DFT results

[PBE] AuCu3-type LuGa3, uniaxial [111] strain of +4.5%, laterally clamped: frequency of the lowest Γ-point optical mode (negative values denote imaginary frequencies) = 77.81 cm⁻¹
[rev-vdW-DF2] ZrSSe, 2D form (remark: doubtful): ionization potential (IP) = 6.1 eV
[SevenNet-l3i5 (machine-learned potential)] Na2MnN2 (P-3m1): C44 = 5.77 GPa, Poisson's ratio from the Hill-averaged bulk and shear moduli = 0.330
[PBE] Cu2AgZn (Fm-3m): frequency of the lowest Γ-point optical mode (negative values denote imaginary frequencies) = 133.2 cm⁻¹
[PBEsol] Ge5Si7 (Cm): heat of formation = 0.0 eV per atom
[PBE] Au7Ag3Sn2Bi3 (P3m1): calculated VBM–CBM gap = 0.0 eV
[PBEsol] AuAg3In2 (P-6m2), pressure: 8 GPa: relative change in volume ΔV/V0 = -6.308 %
[r²SCAN] TiPd3 (Pm-3m), cell parameters taken from TiRh3 (remark: doubtful): density of states N(E) averaged over approximately EF ± 0.2 eV = 0.292 states/eV per atom
[PET-OMat-S (machine-learned potential)] ScPtSb (F-43m), on the lattice of ScNiSb: longitudinal wave velocity of the polycrystalline aggregate = 5.371 km s⁻¹, shear sound speed (polycrystalline) = 2.595 km s⁻¹, Debye temperature from elastic wave velocities = 325.7 K
[HSE06] BiSb3S6, 2D form: calculated direct band gap = 2.283 eV
[PET-OMat-S (machine-learned potential)] ScAlAs2 (P4/mmm): C44 = 28.59 GPa, Poisson's ratio from the Hill-averaged bulk and shear moduli = 0.275, longitudinal wave velocity of the polycrystalline aggregate = 5.470 km s⁻¹, shear sound speed (polycrystalline) = 3.049 km s⁻¹, Debye temperature from elastic wave velocities = 371.8 K
[PBE] Tm3Cr7Si2 (P63/mmc): unit-cell parameter a = 5.133 Å, lattice parameter c = 16.25 Å
[MACE-MPA-0 (machine-learned potential)] In2GaAs3 (I-4m2): Hill-averaged shear modulus GH = 23.02 GPa, modulus of elasticity (Hill average) = 60.49 GPa, C11 = 91.27 GPa, C12 = 24.45 GPa, C13 = 46.20 GPa, C33 = 71.42 GPa
[GFN1-xTB (tight binding)] SiC (Imm2): volume = 11 Å³/atom [lab value: SiC (R3m): volume 10.36 Å³/atom (diffraction)]
[PBEsol] ordered Hg0.8Cd0.2Se0.2Te0.8 (R3m): calculated VBM–CBM gap = 0.0 eV
[r²SCAN] cubic perovskite NiAgF3 (Pm-3m) (remark: doubtful): volume = 12 Å³/atom
[PBE] ordered RbSnCl1.5I1.5 (Pmmm), pressure: 0.5 GPa: maximum distance from Rb to its first-shell neighbors = 4.942 Å, relative change in volume ΔV/V0 = -2.558 %
[revPBE] ZrWO5 (I4mm): volume = 20 Å³/atom
[SCAN] TaSi3C2Ge2 (P3m1): density of states N(E) averaged over approximately EF ± 0.2 eV = 0.225 states/eV per atom
[MACE-MPA-0 (machine-learned potential)] RbLaAu4O8 (I-4), -2.4% biaxial strain in the (001) plane: volume = 15 Å³/atom
[r²SCAN] ordered Ga0.5Al0.5As (Pmn21): mh* (harmonic average over directions) = 0.196 m₀
[PBE] RbCdScN2 (P-4m2), cell parameters taken from RbMgScN2: mean distance to the closest neighbouring atom = 2.379 Å, ⟨d⟩ from the Cd site to its 4 NNs = 2.221 Å
[PBEsol] ordered In0.25Ga0.25Al0.5As0.75Sb0.25 (P21), pressure: 6 GPa: volume = 24 Å³/atom
[PBEsol] Cu3HgC (Pm-3m): density of states N(E) averaged over approximately EF ± 0.2 eV = 0.296 states/eV per atom
[vdW-DF-cx] Na2ZnO2 (P21/c): calculated direct band gap = 1.603 eV
[MEAM (force field)] Co3Pd (P-3m1), [0001] axis strained uniaxially by -3%: volume = 12 Å³/atom
[PET-OMAD-S+D3(BJ) (machine-learned potential)] GaSe (P-6m2), [11-20] axis strained uniaxially by +1.2%: strain energy per atom = 0.827 meV per atom, uniaxial stress σ (positive in tension) = 0.978 GPa
[SevenNet-l3i5 (machine-learned potential)] SrZrO3 (Cmcm): heat of formation = -3.2 eV per atom [lab value: SrZrO3 (Pnma): formation enthalpy -1767.3 kJ/mol (298 K)]
[PBEsol] Mg3Zr2O7 (Cmc21) (remark: doubtful): mh* (harmonic average over directions) = 2.665 m₀
[PBE] SrRuO3 (I4/mcm), -2.4% biaxial strain in the (001) plane, other dimensions held: density of states N(E) averaged over approximately EF ± 0.2 eV = 0.460 states/eV per atom, electron spin polarization in an energy window around EF = -22.45 %, highest spin magnetic moment among all atomic sites = 1.216 μB, strain energy per atom = 19.05 meV per atom, average in-plane stress (tensile positive) = -10.21 GPa [lab value: unstrained SrRuO3 (perovskite, Pnma): ordered moment 1.4 μB (for Ru, neutron diffraction)]
[r²SCAN] CdGa2O4 (I-4): calculated VBM–CBM gap = 2.4 eV [lab value: CdGa2O4 (Fd-3m): band gap 3.5 eV (powder, diffuse reflectance)]
[GW (G0W0 from PBEsol)] Sc2GaN3 (I4/mmm), -3.6% uniaxial strain along [001]: calculated VBM–CBM gap = 1.4 eV